DFT results

Task: estimate the DFT-HSE06 result for beta-Sn (I41/amd) (-3.6% uniaxial strain along [100]) (remark: without LO-TO splitting).
Answer: highest zone-center phonon frequency 130 cm-1
In experiments on unstrained Sn (beta-Sn, body-centred tetragonal, I41/amd), the highest zone-centre phonon is 125.1 cm⁻¹ (300 K, Raman scattering).

Task: estimate the DFT-PBEsol result for orthorhombic Hg4Se4TeZn (Imm2, No. 44) (remark: without LO-TO splitting).
Answer: highest zone-center phonon frequency 189 cm-1

Q: What does PET-OMAD-S (machine-learned potential) give for HfTiZnIn (P4mm) (+1.2% biaxial strain in the (001) plane) (remark: without LO-TO splitting)?
A: The highest zone-center phonon frequency is 229 cm-1.

Q: What does MACE-MPA-0 (machine-learned potential) give for cubic FeRuSnZr (F-43m, No. 216) (uniaxially strained by +2.4% along [110]) (remark: without LO-TO splitting)?
A: The highest zone-center phonon frequency is 200 cm-1.

Task: estimate the DFT (LDA) result for tetragonal AsGa4P2Sb (P-42m, No. 111) (remark: without LO-TO splitting).
Answer: highest zone-center phonon frequency 340 cm-1

Task: estimate the DFT-r2SCAN result for orthorhombic Au2CuTa4 (Cmmm, No. 65) (lattice parameters set to Ta4CuNi2 values) (remark: without LO-TO splitting).
Answer: highest zone-center phonon frequency 376 cm-1

Q: What does DFT-PBEsol give for tetragonal AsMgPd5 (P4/mmm, No. 123) (remark: without LO-TO splitting)?
A: The highest zone-center phonon frequency is 257 cm-1.

Q: What does DFT-HSE06 give for Ca2LaFeO6 (Fm-3m) (remark: not the ground state; without LO-TO splitting)?
A: The highest zone-center phonon frequency is 787 cm-1.